We ran GGA-PBEsol on Hg2SiGeN4 (P3m1) (2 + 2 superlattice) and found that its theoretical band gap is 0.00 eV.
We ran LDA on SnPbS2 (Pmn2_1) (2 + 2 superlattice) and found that its harmonic mean of the directional hole effective masses is 0.331 m0.
When a sheet of MoSeTe (two layers, turned 180°, Te over Se) is calculated with PBE+D3(BJ) (remark: doubtful), the ionization energy is 5.47 eV.
We ran TPSS on TaMoAs2 (P2_1/m) (remark: doubtful: it includes the strain energy of another functional's geometry) and found that its formation energy is -0.35 eV atom⁻¹.
When Ta2Nb4C3N3 (Pc) (2 + 2 superlattice) is calculated with MACE-MPA-0 (machine-learned potential), the Voigt–Reuss–Hill shear modulus is 111.8 GPa and the VRH Young's modulus is 300.7 GPa.
When rock-salt SrS (Fm-3m) is calculated with AM05, the cell volume per atom is 26.9 Å³ per atom. When it is measured, the volume is 27.14 Å³/atom (diffraction).
We ran HSE06@PBE on a 2D form of WS2 (two layers, turned 180°, S over W) and found that its E_vac − E_CBM is 3.60 eV.
When BaPBr (Cc) is calculated with GGA-PBEsol (remark: doubtful: the gap is so narrow that the bands may be inverted), the electron effective mass m* is 0.26 m0.
When CsCdBr3 (P6_3/mmc) is calculated with PET-MAD-S 1.6+D3(BJ) (machine-learned potential), the cell volume per atom is 33.8 Å³ per atom. In experiments on CsCdBr3 (P63mc), the volume is 34.87 Å³/atom (293 K, diffraction).
We ran GGA-PBE on LaPd2Sb2 (P4/nmm) and found that its formation energy is -0.88 eV atom⁻¹.
When AlGaNP (Pm) (3 + 3 superlattice) is calculated with GGA-PBE, the ρ is 3.738 g/cm³, the ⟨dNN⟩ is 2.059 Å, the lattice parameter a is 6.107 Å, the lattice parameter b is 3.514 Å, the unit-cell parameter c is 17.59 Å and the lattice parameter β (conventional cell) is 90.01 °.
When BaSrMn2O6 (P-3m1) (2 + 2 superlattice) is calculated with r²SCAN (remark: not the ground state), the largest local magnetic moment (spin contribution) is 2.809 μB.